r2SCAN+rVV10 gives Ga5As3Se3 [Pmm2] a heat of formation of -0.5 eV atom⁻¹.
r2SCAN+rVV10 gives Pt3Bi4Te2 [#157] an average volume per atom of 26 Å3/atom.
PBE0 predicts that ordered Ba0.2Sr0.8O [#12] has a magnetization M of 0.0 Bohr magnetons per atom.
r2SCAN predicts that ScPtP [#62] has a visible light transmittance of a film 10 nm thick of 20 %, a quasi-static Q_LSPR (−ε1/ε2) at 633 nm of 0.00, a R at 633 nm of 50 %, an absolute reflectance anisotropy between polarizations at 633 nm of 1 points, a mean imaginary relative permittivity ε″ due to interband transitions in the 800–2500 nm range of 16.0 and a ⟨σ_abs⟩/V over the 700–1350 nm band for a small sphere in H₂O of 2.89 μm² per μm³.
r2SCAN gives Nd7Pt3 [#186] an average volume per atom of 29 Å3/atom.
HSE06 predicts that BaSrLuBiO6 [#216] has a computed smallest direct band-gap energy Eg,dir of 3.59 eV.
r2SCAN gives the (010) surface of BaPbHf2O6 [Imm2] a surface energy σ of 1.1 J/m².
r2SCAN gives Cu2MgSiSe2S2 (10-1) [#5] a surface energy σ of 0.6 J/m².
r2SCAN predicts that Hf3Nb2Ga3 [#193] has an average volume per atom of 18 Å3/atom. Experiment gives it a volume of 18.30 Å³/atom (diffraction).
r2SCAN+DMFT at 600 K with a fixed double counting, paramagnetic, from the conductivity under 0.5 eV predicts that ErMn2Ge2 [#139] has a plasma energy from the DMFT conductivity integrated up to 0.5 eV of 2.89 eV.
r2SCAN predicts that CuHg2AlTe4 [#121] (temperature: 300, grain: 20) has a phonon thermal conductivity κph in the direction where it is highest, from the Boltzmann equation with r2SCAN at 300 K of 1.76 W/mK, an isotropic average of the lattice thermal conductivity tensor at 300 K without isotopic disorder (phonon Boltzmann equation, r2SCAN meta-GGA) of 1.53 W/mK, a four-phonon contribution to the total scattering rate of heat-carrying phonons at 300 K (BTE, r2SCAN) of 25.8 %, a phonon mean free path at 50% cumulative lattice thermal conductivity at 300 K (BTE, r2SCAN) of 31.7 nm, a lattice contribution to the thermal conductivity along a at 300 K (Boltzmann transport, r2SCAN functional) of 1.76 W/mK and a b-axis lattice thermal conductivity at 300 K from the Boltzmann transport equation with r2SCAN of 1.76 W/mK.
r2SCAN, averaged at 300 K, over all directions predicts that In3Sb5O12 [I-43m] has an average hole effective mass of 4.30 m0.
HSE06 gives Sr8Bi5I [#82] a computed smallest direct band-gap energy Eg,dir of 1.15 eV.
r2SCAN+rVV10 gives Bi4SnTe7 [#164] an average volume per atom of 34 Å3/atom.
r2SCAN+rVV10 predicts that a (21-2)-oriented surface of sylvanite (AgAuTe4) has a surface energy σ of 0.5 J/m².
HSE06, on the structure from r2SCAN+U predicts that CaLaFeMoO6 [Pc] has an ion-clamped dielectric constant of 6.64.
Meep, on r2SCAN with the gap of HSE06 gives chalcopyrite CuGaTe2 [I-42d] (gap: HSE06, wavelength: 420, period: 116, width: 35, height: 172) a wire-grid polarization extinction ratio (PER) at 420 nm of 22.4 dB and a wire-grid pass-axis transmission (420 nm) of 68 %.
r2SCAN+rVV10 predicts that Cs5ReO6 (110) [#12] has a surface energy σ of 0.4 J/m².
DD-RSH-CAM with spin-orbit coupling predicts that In2SeS2 [#109] has a computed difference between the lowest direct and fundamental band gaps (E_dir − Eg) in DD-RSH-CAM of 0.00 eV.
HSE06 gives Sc3IrO6 [R-3] (elements: metals) a minimum site-exchange energy of two unlike atoms of 1.28 eV.
r2SCAN predicts that Mg5(PO4)3F [#176] has a magnetization M of 0.0 Bohr magnetons per atom.
r2SCAN gives Mn2CoSn [#44] a shear modulus of 42 GPa and a Young's modulus of elasticity of 111 GPa.
r2SCAN, from the optical spectrum gives aluminium diboride (AlB2) [#191] a conduction-electron plasma energy of 9.19 eV.
HSE06 predicts that PbAuO2 [#2] has a computed smallest direct band-gap energy Eg,dir of 1.91 eV and a computed Eg^SOC of 1.26 eV.